trigonal carborundum in P3m1 was studied in LDA, where its density equals 3.220 g/cc, its mean nearest-neighbour distance equals 1.794 Å, its lattice constant a equals 2.706 Å, its c equals 9.781 Å and its mean bond length between the C site and its 4 nearest neighbours equals 1.683 Å. In the lab, SiC (P63mc) shows a density of 3.217 g/cm³ (green abrasive grain, 99.5% SiC).

Within GGA-PBEsol, orthorhombic ZrCuAl₄ in Cmme is found to have a mean atomic volume of 17.1 A^3/atom.

Within PET-OMat-S (machine-learned potential), cubic TiPtSi in F-43m (on the lattice of TiNiSi) is found to have a bulk modulus of 336 GPa.

trigonal Sn₃SSeTe in P3m1 was studied in SevenNet-l3i5 (machine-learned potential) (remark: without LO-TO splitting), where its highest Γ-point phonon frequency equals 189 1/cm.

tetragonal ordered Sc₀.₅Ga₀.₅N in P4/mmm (at 6 GPa) was studied in WC, where its calculated E_gap equals 0.00 eV.

tetragonal MgLaScO₄ in I4mm (at 8 GPa) was studied in GW (G₀W₀@PBE), where its calculated minimum direct band gap equals 4.521 eV.

Within PBEsol+D3(BJ), monoclinic CdAlS₂Cl in P2/m (at 3 GPa) is found to have a calculated minimum direct band gap of 1.806 eV.

tetragonal hafnium(IV) selenide in I-42d was studied in GLLB-SC, where its calculated minimum direct band gap equals 3.753 eV. Measurements on HfSe2 (1T, P-3m1) find a smallest direct gap of 2.02 eV (reflectivity).

Within GGA-PBEsol, Ta2Cr3NbC6 in Pmmm (+1.5% uniaxial strain along [010], other dimensions held) is found to have a magnetization M of 0.53 μ_B/atom.

Within r2SCAN+D3(BJ), monoclinic ordered MoSSe₀.₂₅Te₀.₇₅ in Pm (+0.5% biaxial strain in the (001) plane) is found to have a mean atomic volume of 21.6 A^3/atom.

Within GGA-PBEsol, rhombohedral LaBi₂FeO₆ in R3 (remark: doubtful) is found to have a direction-averaged hole mass m_h (harmonic mean) of 2.046 m_0.

RuMo in Pm-3m was studied in PET-OMat-S (machine-learned potential), where its mean atomic volume equals 15.1 A^3/atom.